Computed values

Within r2SCAN+SOC, Y₂RhPt₅ [Pbam] is found to have a DOS near EF (about ±0.4 eV) of 0.749 states/eV per atom.
Within SOGGA, neutral Hᵢ in Y₅S₆ [C2/m] (supercell size: 33 atoms) is found to have a DOS near EF (about ±0.4 eV) of 0.322 states/eV per atom.
Within TM, Ti₅Cu (100) [Cmmm] (film thickness 4.0 Å) is found to have a workfunction of 3.8 eV.
Within OFR2, Ag₅SnSe₆ (010) [C2/m] (film thickness 17.3 Å) (remark: doubtful: it includes the strain energy of another functional's geometry) is found to have a surface energy γ of 0.5 J/m2.
Zn substituting for Pd (site 4 of 4) in Nb2Pd9In [P4/mmm] (1 in 18) was studied in r2SCAN meta-GGA, where its unit cell dimension a equals 3.949 Å, its cell length c equals 11.99 Å, its ⟨dNN⟩ (dopant site, 12-fold coordination) equals 2.804 Å and its relative change in volume per atom equals 0.070 %.
V substituting for W (next to 2 S and 4 Se) in TaW3S5Se3 [Pm] (1 in 6) was studied in optB88-vdW (remark: doubtful: it includes the strain energy of another functional's geometry), where its substitution energy E_sub equals -0.3 eV.
Within HSE06+D3, Hf₅S₅Se₃Te₂ [Cm] is found to have a unit cell dimension a of 23.04 Å, a b of 3.723 Å, a cell length c of 9.043 Å, a mass per unit volume of 6.768 g cm⁻³, an avg. NN distance rNN of 2.595 Å and a ∠(a, c) of the conventional cell of 102.2 °.
Pd_Ni in wolframite NiWO₄ (with 12.5% palladium) was studied in HLE17 (remark: not the ground state), where its net μ_spin per cell equals 12 Bohr magnetons and its largest atomic spin magnetic moment equals 1.625 Bohr magnetons.
Within PBEsol+D3(BJ), SnGeS₂Se₂ [Cm] (remark: doubtful: it includes the strain energy of another functional's geometry) is found to have an E_form of -0.3 eV atom⁻¹.
As measured, NpSb (Fm-3m) has an ordered moment of 2.5 μB (polycrystal, for Np). Within PBEsol+D3(BJ)-ATM, NpSb [Fm-3m] is found to have a DOS near EF (about ±0.2 eV) of 4.215 states/eV per atom, a Fermi velocity averaged over the Fermi surface of 0.651 10⁵ m/s, a spin polarization near the Fermi level of 96.50 % and a largest atomic spin magnetic moment of 3.600 Bohr magnetons.
Within DFT (PBEsol), Na₂Li₂NpO₅ (010) [Cm] (film thickness 4.5 Å) is found to have a largest atomic spin magnetic moment of 0.904 Bohr magnetons.
Within r2SCAN+D3(BJ)-ATM, Cd₃STe₂ [P3m1] is found to have a volume of 31 A^3/atom.
Pd₅Se₈ [I4̄m2] was studied in HSEsol, where its DOS near EF (about ±0.4 eV) equals 0.236 states/eV per atom.
Tl_Al in BaAl [R3̄m] (1-in-14 replacement) was studied in r2SCAN meta-GGA, where its unit cell dimension a equals 4.598 Å, its cell length c equals 28.03 Å, its ⟨dNN⟩ (dopant site, 3-fold coordination) equals 2.749 Å and its relative change in volume per atom equals 0.803 %.
Within PET-OMat-S (machine-learned potential), ScAl₂ (112̄0) [P6/mmm] (film thickness 11.1 Å) is found to have a surface energy γ of 1.2 J/m2.
CoPtCu₄ (101̄0) [P3̄m1] (film thickness 9.0 Å) was studied in DFT-LDA, where its magnetic moment equals 0.3 Bohr magnetons per atom.